Simulation summary

| formula | space group | system | measured | functional | remark | result |
|---|---|---|---|---|---|---|
| trigonal lithium metaarsenate | P3̄1m | - | - | r2SCANh | - | calculated band gap 5.52 eV |
| grattarolaite (Fe3O3(PO4)) | R3m | - | volume 11.54 Å³/atom (diffraction) | r2SCAN+U+rVV10 | - | volume 11.5 Å³ per atom |
| hexagonal MgBeC | P6₃/mmc | - | - | r2SCAN+rVV10 | - | volume 9.5 Å³ per atom |
| rhombohedral KCoBr₃ | R3̄c | - | - | r2SCAN+rVV10 fit to orders | - | magnon bandwidth by the fit to orders 77 meV; Curie-Weiss temperature by the fit to orders -548 K; magnon speed by the fit to orders 34.8 km/s |
| orthorhombic KNiSe | Pnma | - | - | DFT-r2SCAN | - | volume 24.6 Å³ per atom |
| orthorhombic CeTa₃N₅ | Cmcm | - | - | DFT-PBE | - | bulk modulus 236 GPa |
| orthorhombic WRh | Pmma | - | - | DFT-r2SCAN | - | volume 14.6 Å³ per atom |
| perovskite LaNiO₃ | R3̄c | - | volume 11.25 Å³/atom (diffraction) | DFT-PBE | - | volume 11.5 Å³ per atom |
| Sr4Ni3C18 | P-3m1 | - | - | r2SCAN+rVV10 | the magnetic order is undecided | largest atomic moment 0.54 μB; magnetisation 0.03 T; size of the spin polarisation at Fermi level 13 % |
| ZrMnBe | Cmcm | - | - | DFT-r2SCAN | - | net magnetic moment 0.00 μB per atom |
| tetragonal Li₂LuBO₄ | I4̄2m | - | - | DFT-r2SCAN | - | volume 8.5 Å³ per atom |
| TiBi2 | Fddd | - | - | DFT-r2SCAN | - | bulk modulus 79 GPa |
| hexagonal chromium diboride | P6₃/mmc | - | CrB2 (P6/mmm): shear modulus 175 GPa (single crystal, 300 K, rectangular parallelepiped resonance), Young's modulus 540 GPa | DFT-PBE | - | shear modulus 237 GPa; Young's modulus 557 GPa |
| orthorhombic MnInOF₃ | Amm2 | - | - | r2SCAN+U | - | net magnetic moment 0.00 μB per atom |
| rhombohedral K₃Sr₂Bi₃Se₈ | R3̄m | - | - | r2SCAN+rVV10 | the crystal is unstable | energy to give off solid Se 1.05 eV per Se atom |
| orthorhombic AgMgPt₂O₆ | Cmmm | - | - | DFT-r2SCAN | - | density 8.92 g/cm³; energy above competing phases 40 meV/atom; cohesive energy 4.29 eV/atom |
| monoclinic Gd₂LuAlS₆ | P2₁/c | - | - | DFT-r2SCAN | - | net magnetic moment 0.00 μB per atom |
| B-type promethium oxide | - | gap: HSE06, wavelength: 589, thickness: 500 | - | PBE with independent particles and HSE06's gap | - | electronic permittivity by independent particles 4.22 |
| monoclinic tetraphosphorus hexasulfide | P2₁/m | - | - | r2SCAN+D4 | the crystal is unstable | energy given off on taking up O2 6.21 eV per molecule |
| La4BiO4I | P4/mmm | - | - | DFT-HSE06 | - | calculated band gap 0.00 eV |
| orthorhombic TiRuAs | Ima2 | - | - | DFT-r2SCAN | the magnetic order is undecided | largest atomic moment 0.49 μB; magnetisation 0.08 T; size of the spin polarisation at Fermi level 1 %; lead of parallel spins over the best other order 2 meV per magnetic atom |
| triclinic Li₂BeSi₅N₈ | P1 | - | - | DFT-r2SCAN | - | calculated least direct gap 5.11 eV |
| orthorhombic U₅O₁₃ | Pbam | - | - | r2SCAN+U | - | energy above competing phases 1 meV/atom |
| NbSiSe4I4 | P-1 | - | - | r2SCAN+rVV10 | - | density 4.53 g/cm³; energy above competing phases 63 meV/atom; cohesive energy 3.29 eV/atom |
| orthorhombic YSiF | Cmcm | - | - | DFT-r2SCAN | - | volume 16.6 Å³ per atom |
| tetragonal LiTiPtGa | P4/nmm | - | - | DFT-r2SCAN | - | net magnetic moment 0.00 μB per atom |
| cubic Sr₃Be₃W₂O₁₂ | Ia3̄d | - | - | DFT-r2SCAN | - | density 6.22 g/cm³; energy above competing phases 127 meV/atom; cohesive energy 6.16 eV/atom |
| tetragonal GdTe₂O₅Cl | P4/nmm | - | - | r2SCAN+rVV10 | - | formation energy -1.94 eV per atom |
| orthorhombic Cr(OH)F₂·H₂O | Cmc2₁ | - | - | r2SCAN+U+rVV10 | - | calculated least direct gap 3.00 eV |
| MgCoSi | P4/nmm | - | - | DFT-r2SCAN | - | volume 14.4 Å³ per atom |
| hexagonal NaYBeF₆ | P6̄ | - | - | DFT-r2SCAN | - | density 3.57 g/cm³; energy above competing phases 114 meV/atom; cohesive energy 5.32 eV/atom |
| monoclinic tellurium dibromide | P2₁/c | - | - | r2SCAN+rVV10 | - | net magnetic moment 0.00 μB per atom |